{"compound": "Zn4SSe2Te (11-20) surface", "space_group": "P3m1, #156", "system": "10.0 Å film", "method": "r2SCAN+rVV10", "theoretical E_g [eV]": 2.15}
{"compound": "Al2SeS", "space_group": "R3m, #160", "system": "nanosheet, 1 layer", "method": "HSE03", "theoretical E_g [eV]": 2.66}
{"compound": "rutile SnO2 (100) surface", "system": "9.7 Å film", "method": "HSE06@PBE", "theoretical E_g [eV]": 2.92, "lab value": "bulk SnO2 (rutile, P42/mnm): band gap 3.7 eV (0 K)"}
{"compound": "Cs2PtC2", "space_group": "P-3m1", "method": "HSE06@PBE", "theoretical E_g [eV]": 2.17}
{"compound": "IrCo2RuSi8", "space_group": "Cmmm, #65", "method": "PBEsol", "theoretical E_g [eV]": 0.00}
{"compound": "monoclinic InSe", "space_group": "C2/m, #12", "system": "nanosheet, 1 layer", "method": "r2SCAN+D4", "theoretical E_g [eV]": 2.07, "lab value": "InSe (gamma, layered, R3m): optical gap 1.55 eV (few layers, 4 layers, 300 K, photoluminescence)"}
{"compound": "Al2Sc3N5 (100) surface", "space_group": "C2/m, #12", "system": "13.9 Å film", "method": "r2SCAN", "theoretical E_g [eV]": 1.33}
{"compound": "ZrTi7N4", "space_group": "Amm2", "method": "r2SCAN", "theoretical E_g [eV]": 0.00}
{"compound": "layered hexagonal AlN (10-10) surface", "space_group": "P63/mmc, #194", "system": "8.6 Å film", "method": "HSE06@PBE", "theoretical E_g [eV]": 2.86, "lab value": "bulk AlN (2H, P63mc): band gap 6.2 eV (300 K)"}
{"compound": "NbHf4C5", "space_group": "I4/mmm, #139", "method": "rev-vdW-DF2", "theoretical E_g [eV]": 0.00}
{"compound": "PtNi", "space_group": "P-6m2, #187", "method": "PBEsol", "theoretical E_g [eV]": 0.00, "lab value": "Pt0.5Ni0.5 (alloy, disordered fcc, Fm-3m): band gap 0 eV (a metal, no gap)"}
{"compound": "anatase TiO2 (100) surface", "space_group": "I41/amd, #141", "system": "3.8 Å film", "method": "HSE06", "theoretical E_g [eV]": 4.26, "lab value": "bulk TiO2 (anatase, I41/amd): band gap 3.2 eV"}